Computed values

[r2SCAN+rVV10] CdIn2GeP4 (I-42m, tetragonal): energy of formation = -0.25 eV/atom
[the study of a molecule's splitting in DFT (r2SCAN, on a path from the gas that only a learned potential relaxed)] Cr3O5 (Cmcm), (110) surface (remark: on (110)): barrier to splitting gaseous H2O in r2SCAN = 0.00 eV
[DFT (r2SCAN)] Ba3NTe (Cmcm, orthorhombic): net moment = 0.00 μB/atom
[hybrid DFT (HSE06)] BGO (Bi4Ge3O12): volume = 15.7 Å³/atom; vs experiment: volume 15.34 Å³/atom (diffraction)